10H-ZnS, [0001] axis strained uniaxially by +3% by Stillinger-Weber (force field) → volume 20.0 Å^3/atom [measured: unstrained ZnS (10-layer polytype, P63mc): volume = 19.76 Å³/atom (diffraction)]
MgO in Fm-3m, no. 225 by PBE+D3(BJ) → volume 9.3 Å^3/atom [measured: volume = 9.35 Å³/atom (300 K, diffraction)]